Calculated properties

With DFT-r2SCAN, we obtain for the Ta-Ir-Ga compound Ta4Ir5Ga (space group #10) a shear modulus of 104 GPa and a Young's modulus of 278 GPa. With DFT-r2SCAN, we obtain for a (11-20) slab of ZnHfN2 (zinc hafnium nitride) (space group #156) (remark: on (11−20), C next to Hf, H to Hf and N) a barrier to splitting gaseous CH4 in r2SCAN of 0.59 eV, a barrier to splitting adsorbed CH4 in r2SCAN of 0.78 eV and a transition-state energy for splitting CH4 in r2SCAN of 0.59 eV. With DFT-r2SCAN, we obtain for a (211) slab of Hf3Sn2O8 (hafnium tin oxide) (space group #7) a surface energy of 0.84 J/m². Calculations on the Mo-Os-Ir compound MoOsIr2 (space group #63) with DFT-r2SCAN yield a bulk modulus of 375 GPa. With RPBE, we obtain for a (110) slab of Sc-Co-Ga compound Sc2CoGa (space group #225) (remark: on (110), C next to Sc, H to Co and Sc) a barrier to splitting gaseous CH4 in RPBE of 0.68 eV and a transition-state energy for splitting CH4 in RPBE of 0.68 eV. With DFT-r2SCAN, we obtain for Sc5Zr5N4 (space group P-3m1) a volume of 16.6 Å³ per atom. Calculations on Ba5Sb2O2 (space group #55) with DFT-r2SCAN yield a net magnetic moment of 0.00 μB per atom. With DFT-r2SCAN, we obtain for half-Heusler ZrCoSn a shear modulus of 64 GPa and a Young's modulus of 163 GPa. Calculations on InGa5Se4S2 (space group Cm) with r2SCAN+rVV10 yield a shear modulus of 17 GPa and a Young's modulus of 42 GPa. Calculations on the (21-30) surface of Ba2Sr3Rh9P7 (space group P-6) with DFT-r2SCAN yield a surface energy of 0.90 J/m². Calculations on Ti6Rh4Au3 (space group I4/mmm) with DFT-r2SCAN yield a formation energy of -0.64 eV per atom. Calculations on Cu6B3CN4 (space group #156) with r2SCAN+rVV10 yield a calculated band gap of 0.00 eV. Calculations on a (112) slab of Y-Pt-Al compound Y3Pt4Al7 (space group #12) with the study of adsorption in HSE06+D4 (starting from r2SCAN's structures) yield an adsorption energy of CO by HSE06+D4 of -1.43 eV. Calculations on a (211) slab of BaMn4O8 (barium manganese oxide) (space group #87) with DFT-r2SCAN yield a surface energy of 0.88 J/m². Calculations on a (001) slab of ThZr2N4 (thorium zirconium nitride) (space group #63) with DFT-r2SCAN yield a surface energy of 1.55 J/m². Calculations on Ta2ReAl3 (space group P63/mmc) with DFT-r2SCAN yield a formation energy of -0.36 eV per atom. With DFT-r2SCAN, we obtain for RhSF (space group #131) a calculated band gap of 0.00 eV. Calculations on GaNbWO6 (gallium niobium tungsten oxide) (space group #9) with r2SCAN+U yield a volume of 15.9 Å³ per atom. With DFT-r2SCAN, we obtain for SrZnHf2O6 (space group P-1) a net magnetic moment of 0.00 μB per atom. With DFT-r2SCAN, we obtain for Ag3Al5S9 (space group P1) a calculated band gap of 2.39 eV. With r2SCAN+rVV10, we obtain for Ba3AlHO4 (space group I4/mcm) a formation energy of -2.75 eV per atom. Calculations on CuGa2Si4O12 (space group C2) with r2SCAN+U+rVV10 yield a formation energy of -2.57 eV per atom. Calculations on a (001) slab of Ni2Mn2Th5N9 (nickel manganese thorium nitride) (space group #71) with RPBE yield an adsorption energy of H by RPBE of 0.02 eV. With r2SCAN+rVV10, we obtain for Zr2Se (zirconium selenide) (space group #58) a volume of 20.1 Å³ per atom. As measured, it has a volume of 19.98 Å³/atom (diffraction).